Computed values

hexagonal AlZr4N3 (space group P6_3/mmc), neutral vacancy on the N sublattice (site 1 of 2), 48-atom cell, from the pure elements by LDA (remark: doubtful: it includes the strain energy of another functional's geometry) → formation enthalpy 4.22 eV
monoclinic Hg7Se2Te5 (space group Cm) by r2SCAN → lattice parameter a 15.17 Å, length of lattice vector b 4.573 Å, cell parameter along the c axis 13.67 Å, cell angle beta (conventional cell) 95.60 deg
orthorhombic ordered AlP0.5Sb0.5 (space group Pmn2_1) by PBEsol → formation enthalpy -0.28 eV per atom
monoclinic Mo10Ta(1 0 0) slab (space group C2/m), 16.8 Å film by r2SCAN → surface energy per unit area 3.48 J m-2
monoclinic ordered Ta0.4Nb0.6Ru (space group P2/m) by LDA → N(E) within ~0.4 eV of EF 0.624 states/eV per atom
tetragonal Zn4CdSe4Te(1 0 0) slab (space group I-4m2), 8.2 Å film by HSE06 → computed Eg (direct) 2.415 eV
monoclinic Al2GaInO6(0 0 1) slab (space group C2/c), 10.4 Å film by MACE-MPA-0+D3(BJ) (machine-learned potential) → surface energy per unit area 1.20 J m-2
Mg6InGa5 (space group C2/m), (010) surface, 12.9 Å film by HSE06 → work function φ 3.85 eV
orthorhombic Zn3AuIr2 (space group Cmmm), neutral antisite Zn on the Ir sublattice, 24-atom cell by PBEsol → N(E) within ~0.4 eV of EF 0.291 states/eV per atom
tetragonal Ga5PtRh4(1 1 0) slab (space group P4/mmm), 4.1 Å film by GAM (remark: doubtful) → N(E) within ~0.2 eV of EF 0.519 states/eV per atom
orthorhombic Ga3Pt4Ba2Sb (space group C222) by HISS → N(E) within ~0.4 eV of EF 0.299 states/eV per atom
tetragonal Ra2TeF2(1 0 0) slab (space group I4/mmm), 8.9 Å film by r2SCAN → E_vac − E_VBM 2.29 eV
tetragonal InAu3Sb2(1 1 0) slab (space group I4/mmm), 8.4 Å film by MACE-MPA-0 (machine-learned potential) → surface energy per unit area 0.29 J m-2
LiSO3F (space group C2/m) by r2SCAN+rVV10 → lattice parameter a 8.433 Å, length of lattice vector b 7.460 Å, cell parameter along the c axis 4.649 Å, ρ 2.409 g cm⁻³, nearest-neighbor distance averaged over all atoms 1.538 Å, cell angle beta (conventional cell) 92.40 deg; vs lab value: a = 8.54, b = 7.62, c = 4.98 Å (crystal structure determination, on the paper's own axes)
La6GaSb2 (space group P-62m), (10-10) surface, 22.1 Å film by r2SCAN → work function φ 2.90 eV
L10 CuAu (space group P4/mmm) by BEEF-vdW → N(E) within ~0.4 eV of EF 0.272 states/eV per atom
tetragonal CoWTi2 (space group P4/mmm) by PBEsol → N(E) within ~0.4 eV of EF 0.892 states/eV per atom, largest atomic spin magnetic moment 0.000 μ_B
orthorhombic NiPd3Mn4 (space group Fmmm) by PBEsol → lattice parameter a 5.751 Å, length of lattice vector b 5.757 Å, cell parameter along the c axis 13.33 Å, ρ 8.996 g cm⁻³, nearest-neighbor distance averaged over all atoms 2.611 Å, mean separation ⟨d⟩ between manganese and its 12 closest neighbors 2.712 Å
tetragonal Ag5SF4(1 1 0) slab (space group I4/m), 11.0 Å film by vdW-DF-cx → work function φ 6.92 eV
orthorhombic ZrSi2 (space group Cmcm) by LDA → N(E) within ~0.4 eV of EF 0.252 states/eV per atom
tetragonal CuCo2Ru(1 0 0) slab (space group I-4m2), 5.3 Å film by rMS-RPBEl → net magnetic moment μ 1.43 μB/atom
ZnO2 (space group Pa-3), Ir substituting for Zn, 1 in 8 by WC → total spin magnetic moment of the cell 0.999 μ_B, largest atomic spin magnetic moment 0.068 μ_B
monoclinic SnZrS4(1 0 0) slab (space group P2_1), 18.7 Å film by r2SCAN → EA 5.86 eV
rhombohedral Zn4Y3Mg (space group R-3m), neutral vacancy on the Zn sublattice (8-fold site), 32-atom cell by HSE06 → N(E) within ~0.4 eV of EF 0.534 states/eV per atom
hexagonal AuScSi(11-20) slab (space group P-6m2), 8.4 Å film by r2SCAN+rVV10 (remark: doubtful: it includes the strain energy of another functional's geometry) → surface energy per unit area 1.84 J m-2
rhombohedral CuAg8(0001) slab (space group R-3), 6.9 Å film by HSE06 (remark: doubtful) → N(E) within ~0.2 eV of EF 0.236 states/eV per atom
tetragonal HfSc2Mg (space group P4/mmm), neutral antisite Mg on the Sc sublattice, 48-atom cell, from the pure elements by optB88-vdW (remark: doubtful: it includes the strain energy of another functional's geometry) → formation enthalpy 0.12 eV
rhombohedral ZnCePO (space group R-3m), N incorporated on the O sublattice, 1 in 8 by GAM → N(E) within ~0.4 eV of EF 1.582 states/eV per atom, spin polarization P close to the Fermi level 97.17 %, total spin magnetic moment of the cell 6.999 μ_B, largest atomic spin magnetic moment 0.958 μ_B
Ba2RhNi (space group R3m), (11-20) surface, 8.5 Å film by r2SCAN+rVV10 → work function φ 2.41 eV
monoclinic Al3B5N5P3 (space group Cm), 2D form, 1 layer by r2SCAN+D3(BJ) → nearest-neighbor distance averaged over all atoms 1.665 Å, z_max − z_min of the atomic positions 8.392 Å, lattice parameter a 3.020 Å, length of lattice vector b 5.065 Å
LaNi6Ge4 (space group P-6m2) by LDA → N(E) within ~0.4 eV of EF 0.603 states/eV per atom
wolframite-type ScNbO4 (space group P2/c), (010) surface, 5.7 Å film by HSE06 → computed electronic band gap 5.60 eV; vs lab value: bulk ScNbO4 (monoclinic wolframite-type, P2/c): band gap 4.8 eV (powder, UV-vis diffuse reflectance)